C9H3BCl4F2N2 (P-1): calculated and measured properties

Volume. Experiment gives 13.74 Å³/atom (90 K, diffraction). Calculations give 13.93 Å³/atom with HSE06+D3(BJ), 13.29 Å³/atom with PET-OMAD-S+D3(BJ) (machine-learned potential), 13.69 Å³/atom with r2SCAN+D4, 13.33 Å³/atom with r2SCAN+rVV10, 13.43 Å³/atom with rVV10 and 13.62 Å³/atom with r2SCAN+D3(BJ).